Simulation summary

LDA (VWN) run on TaW2 [P-3m1] finished: N(E) within ~0.2 eV of EF = 0.445 states/eV per atom, Fermi velocity averaged over the Fermi surface = 7.396 10⁵ m/s
r2SCAN run on fcc cobalt, +1.5% uniaxial strain along [111], other dimensions held finished: N(E) within ~0.2 eV of EF = 0.650 states/eV per atom, Fermi velocity averaged over the Fermi surface = 5.493 10⁵ m/s, spin polarization P close to the Fermi level = -61.77 %, largest atomic spin magnetic moment = 2.024 μB [measured: Co (cubic close-packed (fcc), nanocrystalline, Fm-3m): ordered moment 1.8 μB (film, 21.6 nm, for Co, 300 K, SQUID magnetometry)]
PBEsol run on Ga3Mg [Pm-3m], on the lattice of LuGa3 finished: C44 = 17.04 GPa, VRH Poisson's ratio = 0.381, longitudinal wave speed cL in a polycrystal = 3.865 km s⁻¹, polycrystalline shear wave velocity = 1.698 km s⁻¹, θD^el = 218.6 K
optB88-vdW run on CoGa5Hf [P4/mmm], +1% biaxial strain in the (001) plane finished: mean atomic volume = 17 Å3/atom